DFT results

- ScAlN2 (Pm), Si substituting for N (site 3 of 6), 1 in 12: HSE06 calculated widest gap in the density of states around E_F 0.225 eV, calculated energy gap between occupied and unoccupied states 0.000 eV
- CsAu3S2 (P-3m1), Cl substituting for S, 1 in 12: PBEsol calculated widest gap in the density of states around E_F 1.314 eV, calculated energy gap between occupied and unoccupied states 0.026 eV
- triclinic silica (P1̄), Mg substituting for Si (site 2 of 2), 1 in every 12 substituted: r2SCAN calculated widest gap in the density of states around E_F 4.999 eV, calculated energy gap between occupied and unoccupied states 0.392 eV; vs observed: undoped SiO2 (amorphous): band gap = 9.1 eV
- monoclinic lutetium orthovanadate (C2/c): r²SCAN0 calculated widest gap in the density of states around E_F 5.394 eV, calculated energy gap between occupied and unoccupied states 5.394 eV; vs observed: LuVO4 (I41/amd): band gap = 3.79 eV (normal-incidence reflectance maximum)
- trigonal AcLiSbH (P3m1): HSE06 calculated widest gap in the density of states around E_F 1.980 eV, calculated energy gap between occupied and unoccupied states 1.980 eV
- AgAt (F-43m), neutral Ag vacancy, 32-atom cell: MGGAC calculated widest gap in the density of states around E_F 1.651 eV, calculated energy gap between occupied and unoccupied states 0.000 eV
- orthorhombic Ga₇P₃As₃Sb (Imm2), Fe substituting for Ga (site 7 of 7), 1 in every 14 substituted: HISS (remark: doubtful) calculated widest gap in the density of states around E_F 0.646 eV
- cubic CdMg₃Se₄ (P4̄3m): revPBE0 calculated widest gap in the density of states around E_F 3.774 eV, calculated energy gap between occupied and unoccupied states 3.774 eV
- monoclinic Sn₂Mg₂P₃As (C2): HISS calculated widest gap in the density of states around E_F 2.264 eV, calculated energy gap between occupied and unoccupied states 2.264 eV
- monoclinic AlIn₅As₆ (C2): r2SCAN calculated widest gap in the density of states around E_F 0.461 eV, calculated energy gap between occupied and unoccupied states 0.461 eV
- monoclinic europium(II) iodide, Cl substituting for I (4-fold site), 1 in every 16 substituted: HISS calculated widest gap in the density of states around E_F 3.971 eV, calculated energy gap between occupied and unoccupied states 3.971 eV, total spin moment m_s of the cell 56 μ_B, largest local magnetic moment (spin contribution) 6.981 μ_B
- tetragonal InAgMg₂S₄ (I4̄2m): PBEsol calculated widest gap in the density of states around E_F 1.620 eV, calculated energy gap between occupied and unoccupied states 1.620 eV